Simulation summary

chalcopyrite-type P2SnZn(110), 5.9 Å thin film; DFT (LDA); ionization potential: 5.3 eV [experiment: P2SnZn (I-42d): ionisation energy 5.2 eV]